Crystal	Space group	System	Method	Remark	Result	lab value
Ga3 Sc1	Fm3̄m, no. 225	-	WC	-	D(E) averaged from about 0.2 eV below to about 0.2 eV above EF 0.686 states/eV per atom; average Fermi velocity 6.604 10⁵ m/s	-
CsCl-type PdLi	Pm3̄m, no. 221	-	PBEsol	without LO-TO splitting	maximum zone-center phonon frequency (no LO-TO splitting) 393 cm⁻¹	-
Be1 Mg1 O4 Zn2	I4̄2m, no. 121	-	LDA (VWN)	-	calculated bandgap 2.19 eV	-
Ag2 Ge1 Te4 Zn1	I4̄, no. 82	-	r2SCAN	without LO-TO splitting	maximum zone-center phonon frequency (no LO-TO splitting) 214 cm⁻¹	-
Ga3 Pd1 Sr2	Pmm2, no. 25	-	optB88-vdW	doubtful: it relaxed to a cell whose proportions differ from the given one's by over 8%	V/N 24.9 A^3/atom	-
monoclinic scandium oxide	-	under uniaxial strain of -0.75% in the [001] direction	PBEsol	-	V/N 10.9 A^3/atom	unstrained Sc2O3 (Ia-3): volume 11.92 Å³/atom (diffraction)
Ag1 Bi1 Br6 Na2	R3, no. 146	-	PBEsol	-	Debye temperature (elastic) 128.3 K	-
SnO₂ (tin dioxide)	C2/m, no. 12	-	HSE06	-	calculated bandgap 2.87 eV	SnO2 (phase not stated): band gap 3.6 eV (macroscopic bulk)
Co4 Ru1 Si4 W1	Cmmm, no. 65	-	r2SCAN	-	D(E) averaged from about 0.4 eV below to about 0.4 eV above EF 0.804 states/eV per atom; Γ-point frequency of the computational cell's topmost phonon branch 554.2 cm⁻¹	-
Ga3N2As	P3m1	-2% biaxial strain in the (10-10) plane	r2SCAN	-	V/N 14.3 A^3/atom	-
Li1 Mg1 Pt1 Sb1	F4̄3m, no. 216	-	PET-MAD-S 1.6 (machine-learned potential)	-	V/N 16.9 A^3/atom	-
Be1 Mg3 Se4	I4̄2m, no. 121	-	vdW-DF3-opt2	-	effective mass of electrons 0.19 mₑ	-
Co1 La1 Si1	P4/nmm, no. 129	at the lattice parameters of YCoSi	r2SCAN	-	D(E) averaged from about 0.2 eV below to about 0.2 eV above EF 0.627 states/eV per atom	-
TaP (tantalum phosphide)	P6̄2m, no. 189	-	r2SCAN	-	D_calc 9.853 g/cm3; mean NN distance 2.429 Å; a-axis lattice constant 6.191 Å; unit cell dimension c 3.228 Å; mean distance between the phosphorus site and the 5 closest atoms 2.486 Å	TaP (I41md): density 11.143 g/cm³ (X-ray)
YNbN2	P63/mmc	+1.5% biaxial strain in the (0001) plane	PBEsol	-	lowest q = 0 optical phonon frequency ν_opt (minus sign if imaginary) 114.9 cm⁻¹	-
zinc blende magnesium selenide	-	applied [001]–[110] shear of +3.6%	SCAN0	-	calculated bandgap 4.53 eV	unstrained MgSe (zinc blende, F-43m): band gap 4.05 eV (300 K)